- ordered Ge0.5Si4.5C (space group Pmm2), +2.4% uniaxial strain along [100]: DFT-PBEsol volume 17 Å³ per atom
- Y6Zn3AlGa2 (space group Immm): PET-OMat-S (machine-learned potential) volume 23 Å³ per atom
- W2Mo2Ru3Pt (space group Cmm2): DFT-r2SCAN volume 15 Å³ per atom
- RuIrGe2 (space group P4/mmm): r2SCAN-L volume 14 Å³ per atom
- In3Ga2P2Sb3 (space group C2), +1.6% biaxial strain in the (010) plane: DFT-r2SCAN volume 29 Å³ per atom
- La2InGe (space group Amm2): DFT-r2SCAN volume 30 Å³ per atom
- HfZrMoAu (space group P4mm): TPSS volume 19 Å³ per atom
- RbSnInBr5Cl (space group P1): DFT-HSE06 (remark: doubtful: the cells may differ in a second way, such as a distortion that only some of them made, so their differences needn't come from the stated change) volume 39 Å³ per atom
- ScMo2Si2 (space group P4/mbm): PET-MAD-S 1.6 (machine-learned potential) volume 15 Å³ per atom
- TaNb2CN2 (space group Amm2): DFT-r2SCAN volume 11 Å³ per atom
- Y7InO12 (space group Pm): SevenNet-0 (machine-learned potential) volume 13 Å³ per atom
- InBi (indium bismuthide) (space group I4/m): DFT-r2SCAN volume 30 Å³ per atom; vs expt.: InBi (P4/nmm): volume = 29.88 Å³/atom (diffraction)